Q: What does DFT (r2SCAN) give for Pb<sub>3</sub>S<sub>2</sub>Se<sub>2</sub>Sn (R-3m, No. 166) (remark: without LO-TO splitting)?
A: The top zone-centre optical mode is 222 1/cm.

Q: What does DFT-PBEsol give for BaCdSe<sub>2</sub> (P6<sub>3</sub>/mmc, No. 194) (remark: without LO-TO splitting)?
A: The top zone-centre optical mode is 177 1/cm.

Q: What does SevenNet-0 (machine-learned potential) give for CdHg<sub>3</sub>S<sub>3</sub>Se (R3m, No. 160) (remark: without LO-TO splitting)?
A: The top zone-centre optical mode is 260 1/cm.

Q: What does r2SCAN+D3(BJ)-ATM give for NaLi2AsBr6 (R-3, rhombohedral) (remark: without LO-TO splitting)?
A: The top zone-centre optical mode is 294 1/cm.

Q: What does MACE-MPA-0 (machine-learned potential) give for B2 IrAl (Pm-3m) (+0.75% biaxial strain in the (110) plane) (remark: without LO-TO splitting)?
A: The top zone-centre optical mode is 258 1/cm.

Task: estimate the DFT (r2SCAN) result for CsKLi<sub>2</sub>Se<sub>4</sub>Zr (P2, No. 3) (under uniaxial strain of -2% in the [100] direction) (remark: without LO-TO splitting).
Answer: top zone-centre optical mode 421 1/cm

Task: estimate the DFT-PBEsol result for MoSe<sub>6</sub>TaV<sub>2</sub> (R3, No. 146) (P = 5 GPa) (remark: without LO-TO splitting).
Answer: top zone-centre optical mode 301 1/cm

Q: What does DFT (r2SCAN) give for wurtzite MgTe (+1.5% (0001) biaxial strain, out-of-plane dimension fixed) (remark: without LO-TO splitting)?
A: The top zone-centre optical mode is 258 1/cm.

Task: estimate the rev-vdW-DF2 result for Sr2CaSbBr2Cl (P4/mmm) (remark: without LO-TO splitting).
Answer: top zone-centre optical mode 189 1/cm

Task: estimate the r2SCAN+D3(BJ) result for Se<sub>6</sub>Ti<sub>2</sub>Zr (R-3, No. 148) (remark: without LO-TO splitting).
Answer: top zone-centre optical mode 286 1/cm

Task: estimate the DFT-PBEsol result for chalcopyrite MgN<sub>2</sub>Si (I-42d, No. 122) (remark: without LO-TO splitting).
Answer: top zone-centre optical mode 866 1/cm
As measured, MgN2Si (wurtzite-derived orthorhombic, Pna21) has a highest zone-centre phonon of 1026 cm⁻¹ (powder, Raman).

Q: What does DFT-PBEsol give for C<sub>4</sub>GePb<sub>2</sub>Si<sub>2</sub>Sn (P1, No. 1) ([001] axis strained by +1%, remaining dimensions unchanged) (remark: without LO-TO splitting)?
A: The top zone-centre optical mode is 723 1/cm.